ordered CuAlSe₁.₅S₀.₅ (C2), mobile electrons
functional: HSE06 + spin-orbit coupling
largest ratio of power factor to scattering time at 300 K with a thermopower of at least 100 μV/K in magnitude: 1.7 ×10¹⁰ W/(m K² s)
largest ratio of power factor to scattering time at 600 K with a thermopower of at least 100 μV/K in magnitude: 4.9 ×10¹⁰ W/(m K² s)

AlAgTe₂ (I4̄2d), positive charge carriers (holes)
functional: PBEsol on HSE06 bands + spin-orbit coupling
multivalley density of states effective mass (300 K): 0.52 m_0
effective DOS at 300 K: 0.93 ×10¹⁹ per cm³
modelled thermopower at 300 K for a carrier density of 1 × 10¹⁸ cm⁻³: 370 μV/K
PF_max (model, 300 K): 11 μW/(cm K²)
high-frequency dielectric constant ε∞: 7.60
low-frequency dielectric constant ε(0): 9.4

ordered Cd₀.₅Zn₀.₅CoF₄ (Cmmm), at 300 K
functional: r²SCAN+U
phonon thermal conductivity (κph): 4.1 W/(m·K)
lattice thermal conductivity κl in the absence of isotopic disorder: 4.1 W/(m·K)
κph with boundary scattering for 100 nm grains: 3.5 W/(m·K)
thermal diffusivity due to phonons: 1.4 mm²/s
CV/V: 2.88 MJ/(m³ K)
heat-capacity-weighted anharmonic linewidth (% of frequency): 4.7

BaB2Se4 (Cc)
functional: r²SCAN+rVV10 and r²SCAN
largest longitudinal component of the piezoelectric stress tensor in any direction: 0.41 C m⁻²
effective d33 along the optimum direction: 24.3 pC/N
maximum shear piezoelectric coefficient d: 33.0 pC/N
absolute value of the hydrostatic piezoelectric charge coefficient: 7.5 pC/N
highest longitudinal piezoelectric coefficient g: 260 mV m/N
max. thickness-mode k²: 5.8 %

AgCoPO4 (P-1)
functional: r²SCAN+U
mean vibrational wavenumber of the Ag sublattice: 88 cm⁻¹
mean vibrational wavenumber of the Co sublattice: 197 cm⁻¹
mean vibrational wavenumber of the P sublattice: 627 cm⁻¹
mean vibrational wavenumber of the O sublattice: 495 cm⁻¹

FeOCl-type TiNI
functional: r²SCAN+rVV10
E_above_hull: 0.0 meV per atom
E_coh: 5.11 eV atom⁻¹
mass density: 5.02 g/cm^3
formation energy with SOC: -1.383 eV atom⁻¹

PtSr₄O₆ (R3̄c)
functional: r²SCAN
remark: without LO-TO splitting
highest-frequency Γ mode without LO–TO splitting: 564 cm⁻¹

PaOBr3 (C2/m), holes
functional: HSE06 + spin-orbit coupling
thermopower at 600 K for a doping level of 1e+18 cm⁻³: 707 μV/K
thermopower at 600 K for a doping level of 1e+19 cm⁻³: 509 μV/K
thermopower at 600 K for a doping level of 1e+20 cm⁻³: 312 μV/K
thermopower at 600 K for a doping level of 1e+21 cm⁻³: 126 μV/K

GaInS₃ (P6₁)
functional: r²SCAN
calculated band-gap energy: 2.6 eV
observed: band gap 2.73 eV (imaging spectroscopic ellipsometry)

WMnCa₂N₄ (Pmn2₁)
functional: r²SCAN
maximum phonon wavenumber: 891 cm⁻¹
ωLO,max at Γ: 891 cm⁻¹
first moment of the normalized phonon density of states: 354 cm⁻¹
equivalent Debye temperature for the first phonon frequency moment: 679 K
maximum phonon gap width Δω_max: 135 cm⁻¹
zero-point energy: 65.9 meV per atom

ScAgBaS₃ (P2₁/m), positive charge carriers (holes)
functional: r²SCAN + spin-orbit coupling
remark: The undoped crystal's own electrons and holes change the coefficient by 10 μV/K or more up to 10¹⁸ per cm³ at 900 K, and the second set's often at heavier doping and lower temperature too. Those values hang on the gap, and on giving electrons and holes the same relaxation time. r2SCAN usually makes a gap too narrow. HSE06 gives these bands a gap of 1.66 eV
maximum PF/τ at 300 K: 6.0 ×10¹⁰ W/(m K² s)
maximum PF/τ at 600 K: 13 ×10¹⁰ W/(m K² s)
maximum PF/τ at 900 K: 17 ×10¹⁰ W/(m K² s)

W₂AlMnO₈ (Pc)
functional: r²SCAN+U and HSE06
remark: signs depend on the cell's orientation
piezoelectric modulus d31: 1.2 pC/N
piezoelectric modulus d32: -0.2 pC/N
piezoelectric modulus d33: 0.5 pC/N
piezoelectric modulus d35: -0.2 pC/N

AgN₂O₆ (P2₁/c)
functional: r²SCAN+rVV10 and HSE06
high-frequency dielectric constant ε∞: 3.81
ionic contribution to the dielectric constant: 2.45
index of refraction: 1.95
birefringence magnitude: 0.335
below-bandgap Fresnel reflectance: 0.104
electronic dipole polarizability: 12.6 Å³ per formula unit

Mn₂Ca₃Ge₃O₁₂ garnet (I4₁/a), at 300 K
functional: r²SCAN+U
grain-interior phonon thermal conductivity parallel to a at 100 nm grain size: 2.5 W/(m·K)
lattice thermal conductivity along the b axis within a single 100 nm grain: 2.5 W/(m·K)
phonon thermal conductivity in the c direction inside one 100 nm grain: 2.1 W/(m·K)

antiperovskite Sr₃SbN, positive charge carriers (holes)
functional: r²SCAN + spin-orbit coupling
remark: The undoped crystal's own electrons and holes change the coefficient by 10 μV/K or more up to 10¹⁸ per cm³ at 600 K and up to 10¹⁹ at 900 K, and the second set's often at heavier doping and lower temperature too. Those values, of which some even have their sign reversed, hang on the gap, and on giving electrons and holes the same relaxation time. r2SCAN usually makes a gap too narrow. HSE06 gives these bands a gap of 0.86 eV
thermopower at 600 K for a doping level of 1e+18 cm⁻³: 436 μV/K
thermopower at 600 K for a doping level of 1e+19 cm⁻³: 345 μV/K
thermopower at 600 K for a doping level of 1e+20 cm⁻³: 179 μV/K
thermopower at 600 K for a doping level of 1e+21 cm⁻³: 76 μV/K

GeB₄O₇ (Pmn2₁)
functional: r²SCAN
elastic modulus c11: 308 GPa
elastic modulus c12: 69.2 GPa
elastic modulus c13: 30.1 GPa
elastic modulus c22: 344 GPa
elastic modulus c23: 28.6 GPa
elastic modulus c33: 346 GPa